We ran PBE+U on manganese chromite (I4_1/amd) and found that its cell volume per atom is 11.3 A^3/atom. In the lab, MnCr2O4 (Fd-3m) shows a volume of 10.72 Å³/atom (diffraction).
We ran rev-vdW-DF2 on Hf4ZrSe10 (P-3m1) and found that its cell volume per atom is 25.2 A^3/atom.
We ran DFT (PBE) on TaNb2C3 (P-3m1) (+1.6% biaxial strain in the (0001) plane) and found that its cell volume per atom is 11.4 A^3/atom.
When cubic zirconium dioxide (Fm-3m) (at a pressure of 8 GPa) is calculated with DFT (PBE), the cell volume per atom is 10.8 A^3/atom. When ZrO2 (Fm-3m) at ambient pressure is measured, the volume is 10.99 Å³/atom (diffraction).
When HfPdNi2Ge2 (P4mm) is calculated with DFT (PBEsol), the cell volume per atom is 14.4 A^3/atom.
When silicon dioxide (Cmce) (+1% uniaxial strain parallel to [010]) is calculated with DFT (PBEsol), the cell volume per atom is 17.5 A^3/atom. In the lab, unstrained SiO2 (P3221) shows a volume of 12.58 Å³/atom (298 K, diffraction).
When HfZrCrN3 (Imm2) (at a pressure of 8 GPa) is calculated with SevenNet-l3i5 (machine-learned potential), the cell volume per atom is 10.7 A^3/atom.
We ran CHGNet 0.3.0+D3(BJ) (machine-learned potential) on Cd2Zn3S3Te2 (R3m) (+1% biaxial strain in the (11-20) plane) and found that its cell volume per atom is 25.0 A^3/atom.
When W2AuAl5 (P4/mmm) (biaxial ε∥ = +1%, (001) plane) is calculated with EAM (force field), the cell volume per atom is 17.1 A^3/atom.
When L10 NiFe (P4/mmm) is calculated with DFT (PBE), the cell volume per atom is 11.3 A^3/atom. When it is measured, the volume is 11.49 Å³/atom (diffraction).
When AlBN2 (Pmc21) (+2% uniaxial strain along [100]) is calculated with DFT (PBEsol), the cell volume per atom is 8.2 A^3/atom.
When hafnium titanate (I-4m2) (at a pressure of 15 GPa) is calculated with PET-OMAD-S+D3(BJ) (machine-learned potential), the cell volume per atom is 11.5 A^3/atom.